Task: estimate the GGA-PBEsol result for cubic perovskite ZrBaO3 (+2% uniaxial strain along [001], other dimensions held).
Answer: lowest Γ-point phonon frequency excluding acoustic modes (imaginary reported as negative) 51.18 cm-1, ε_∞ (isotropic average) 4.935, mean long-wavelength refractive index 2.222 and linear birefringence (e-ray index minus o-ray index) -0.008
In experiments on unstrained ZrBaO3 (Pm-3m), the electronic permittivity is 4.

Q: What does LDA give for AgIn2Sn2 in Fmm2?
A: The electronic density of states near the Fermi level (within about 0.4 eV) is 0.442 states/eV per atom.

Task: estimate the HSE result for SrBa2O3 in Immm, No. 71.
Answer: calculated minimum direct band gap 3.557 eV

Q: What does EAM (force field) give for Fe3Pt in R-3m, No. 166?
A: The lowest Γ-point phonon frequency excluding acoustic modes (imaginary reported as negative) is 56.00 cm-1.

Task: estimate the rVV10 result for SbAs3O4F4 in P1, No. 1.
Answer: enthalpy of formation -1.75 eV/atom

Q: What does GGA-PBEsol give for Ca4N2HI in R-3m, No. 166 (remark: without LO-TO splitting)?
A: The highest optical phonon frequency at Γ is 775 cm-1.

Q: What does PET-MAD-S 1.6 (machine-learned potential) give for La6Al3Ga2Ge in C2 (remark: doubtful: the cell is unstable against strain in DFT)?
A: The incompressibility is 51 GPa.

Q: What does r2SCAN+D3(BJ)-ATM give for SrCO3 in R3m (+2% uniaxial strain along [1-100])?
A: The static dielectric constant κ is 8.1.
Experimentally, unstrained SrCO3 (Pnma) has a static permittivity of 8.85 (powder, 298 K, dielectric measurement at 200 kHz).

Q: What does HSE12s give for In2CoPd in Fm-3m, No. 225?
A: The lowest Γ-point phonon frequency excluding acoustic modes (imaginary reported as negative) is 114.5 cm-1.

Task: estimate the LDA (VWN) result for MoTi2 in I4/mmm, No. 139.
Answer: calculated energy band gap 0.00 eV

Q: What does PET-MAD-S 1.6 (machine-learned potential) give for WNb5 in C2/m, No. 12?
A: The average volume per atom is 17.8 Å³/atom.

Q: What does HSE06+D3(BJ) give for GeAsSe in Pnna (+2.25% uniaxial strain along [010])?
A: The calculated energy band gap is 2.31 eV.

Q: What does r²SCAN give for rutile GeO2 (+0.8% uniaxial strain along [110])?
A: The mean lateral strain ε_lat is -0.088 %.

Q: What does r²SCAN give for SnZrYC in P-3m1, No. 164 (on the lattice of ScZrSnC)?
A: The ρ_ph(300 K) along c is 285.9 μΩ-cm.

Task: estimate the LDA (VWN) result for Cu10SnGe in C2/m (at 1.5 GPa).
Answer: electronic density of states near the Fermi level (within about 0.4 eV) 0.287 states/eV per atom

Q: What does N12-SX give for RhK2CsCl6 in R-3, No. 148 (at 6 GPa)?
A: The calculated minimum direct band gap is 3.775 eV.